Q: What does HSE06 give for In₄GaAl₃P₈ [I4̄m2, no. 119]?
A: The calculated minimum direct energy gap is 2.151 eV and the hole effective mass (harmonic mean over directions) is 0.262 m_e.

Q: What does HISS+SOC give for Ag₂In₂Te₃Se [C2, no. 5]?
A: The volume per atom is 32 Å³/atom.

Task: estimate the PBEsol result for ScIn₂AuO₆ [P1̄, no. 2].
Answer: volume per atom 12 Å³/atom

Q: What does r²SCAN give for Ga₂SeTe₂ [Cc, no. 9]?
A: The ε_s is 11.

Task: estimate the PBEsol+DMFT result for Ta₂RuCN₂ [Pm, no. 6].
Answer: maximum PM-phase persistent d-shell moment 0.186 μB, max. d-shell μ_inst 1.577 μB and effective mass enhancement 1.128

Task: estimate the PBEsol result for InGa3PAs3 [R3m] (+1% uniaxial strain along [1-100]) (remark: without LO-TO splitting).
Answer: highest optical phonon frequency at Γ 325 cm^-1

Q: What does r2SCAN+D3(BJ) give for AgZnPO₄ (silver zinc phosphate) [I4̄, no. 82] (remark: doubtful)?
A: The hole effective mass (harmonic mean over directions) is 4.214 m_e.

Q: What does r2SCAN+D3(BJ)-ATM+SOC give for Nb₃VAu₂ [P1, no. 1] (remark: doubtful: it includes the strain energy of another functional's geometry)?
A: The E_mix (ref. V₂Au and Nb₂Au, both C2/m) is 25.78 meV/atom.

Q: What does PET-OMAD-S (machine-learned potential) give for MgSnTe₂ [R3̄m, no. 166] (at 0.5 gigapascals)?
A: The frequency of the lowest Γ-point optical mode (negative values denote imaginary frequencies) is 48.72 cm^-1.

Q: What does PBEsol give for W₃MoN₄ [P6̄m2, no. 187]?
A: The formation energy per atom is -0.3 eV/atom.

Q: What does HISS give for Ti2PdAl3 [R-3m]?
A: The volume per atom is 16 Å³/atom.

Task: estimate the PBEsol result for CdBe4S2Se3 [Imm2].
Answer: isotropic shear modulus μ (Hill approximation) 41.92 GPa, Hill Young's modulus E_H 106.8 GPa, VRH Poisson's ratio 0.274, longitudinal sound velocity v_l (polycrystalline) 5.631 km/s and polycrystalline transverse sound velocity 3.143 km/s

Q: What does LC-ωPBE give for BeZn₃S₄ [P4̄3m, no. 215]?
A: The calculated VBM–CBM gap is 9.0 eV.

Task: estimate the PET-OMat-S (machine-learned potential) result for Mg₃BN₃ (magnesium boronitride) [P4/mmm, no. 123] (-1.2% strain applied along the [110] axis).
Answer: volume per atom 11 Å³/atom
Measurements on unstrained Mg3BN3 (P63/mmc) find a volume of 12.46 Å³/atom (diffraction).

Task: estimate the HSE06 result for La₂MgZnN [P4/mmm, no. 123] (at 3 gigapascals).
Answer: calculated VBM–CBM gap 0.0 eV

Q: What does LDA give for RbSrBi [P4/nmm, no. 129]?
A: The calculated VBM–CBM gap is 0.5 eV.

Task: estimate the GW (G0W0 from HSE06) result for CaMgBiI [R-3m].
Answer: calculated VBM–CBM gap 2.3 eV

Q: What does PBEsol give for Ba₂Cu₂Cd₂S₅ [C2/m, no. 12] (-1% strain applied along the [001] axis)?
A: The E_strained − E_unstrained is 0.457 meV/atom and the tension-positive uniaxial stress is -0.674 GPa.

Task: estimate the EAM (force field) result for fluorite-type platinum dialuminide [Fm3̄m, no. 225].
Answer: volume per atom 17 Å³/atom
In experiments on it, the volume is 17.20 Å³/atom (diffraction).

Task: estimate the PET-MAD-S 1.6+D3(BJ) (machine-learned potential) result for Cs₂SrSn₂Se₂S₂ [C2/m, no. 12].
Answer: formation energy per atom -1.3 eV/atom

Task: estimate the PBEsol result for Ti₂ZnSi [P4/mmm, no. 123] (remark: without LO-TO splitting).
Answer: highest optical phonon frequency at Γ 378 cm^-1

Q: What does PBEsol give for OsPdSb [F4̄3m, no. 216]?
A: The density of states within about 0.2 eV of the Fermi energy is 0.514 states/eV per atom and the mean Fermi speed is 6.481 10⁵ m/s.

Task: estimate the HSE06 result for BaMgAsCl [P4/nmm, no. 129].
Answer: calculated minimum direct energy gap 2.288 eV, hole effective mass (harmonic mean over directions) 1.022 m_e, isotropic shear modulus μ (Hill approximation) 20.07 GPa, Hill Young's modulus E_H 50.87 GPa, second-order elastic constant C11 72.90 GPa and second-order elastic constant C12 19.66 GPa

Task: estimate the PBEsol result for NaInSeTe [I2₁2₁2₁, no. 24].
Answer: unit cell dimension a 6.850 angstrom, b lattice parameter 7.116 angstrom, cell parameter along the c axis 10.90 angstrom, mass per unit volume 4.306 g/cm³ and average nearest-neighbor distance 2.716 angstrom